At the Stillinger-Weber (force field) level, trigonal Cd2SSe (P3m1, #156) (ordered P3m1 structure with 50% unlike-atom pairs) shows a volume of 26.2 A^3/atom.
According to r²SCAN+D3(BJ), trigonal InGa2Al3N6 (P31m, #157) has a theoretical E_g^dir of 2.676 eV.
At the HSE06@PBE level, cubic Mg4SnSiO8 (F-43m, #216) shows a theoretical E_g^dir of 5.045 eV.
According to r²SCAN, Zn3InAlO6 (R3m) (-1% biaxial strain in the (0001) plane) has a cell length a of 3.220 Å, a c lattice constant of 41.71 Å, a ρ_calc of 5.772 g cm⁻³, a mean NN distance of 1.950 Å, a minimum first-shell coordination distance d_min of O of 1.859 Å and a largest O–ligand distance in the first coordination shell of 2.172 Å.
According to SevenNet-0 (machine-learned potential), rhombohedral Ga2O3 (R-3, #148) (cell parameters taken from Al2O3) has a compression modulus of 289 GPa. As measured, unstrained Ga2O3 (β, C2/m) has a bulk modulus of 202 GPa.
At the LDA level, trigonal Sn3SSe2 (P-3m1, #164) (cell parameters taken from Pb3SSe2) (remark: without LO-TO splitting) shows a top zone-centre optical mode of 190 cm⁻¹.
At the PBEsol level, enargite (Cu3AsS4) (+1.5% equibiaxial strain in (001), other strain components zero) shows a mean NN distance of 2.269 Å, a minimum first-shell coordination distance d_min of Cu of 2.265 Å and a largest Cu–ligand distance in the first coordination shell of 2.305 Å.
At the PBEsol level, half-Heusler YPdBi (F-43m) (remark: without LO-TO splitting) shows a top zone-centre optical mode of 163 cm⁻¹.
At the PBE level, GaAuS3 (C2/c) shows a ρ_calc of 5.710 g cm⁻³, a mean NN distance of 2.386 Å, a cell length a of 5.540 Å, a b-axis lattice constant of 11.67 Å, a c lattice constant of 6.996 Å and a ∠(a, c) of the conventional cell of 111.1 deg.
At the PBE level, tetragonal ZnO (P4_2/mnm, #136) (+1% (001) biaxial strain) shows a ΔE vs. the undeformed cell of 1.001 meV atom⁻¹ and a half-trace of the in-plane stress tensor (compression negative) of 1.387 GPa.
At the PBE0@PBE level, tetragonal Cd2ZnS3 (I-4m2, #119) shows a theoretical band gap E_g of 2.87 eV.
According to r²SCAN+rVV10, galena (PbS) (Fm-3m) (started as R3m) has a volume of 26.2 A^3/atom. Measurements on it find a volume of 26.06 Å³/atom (250 K, diffraction).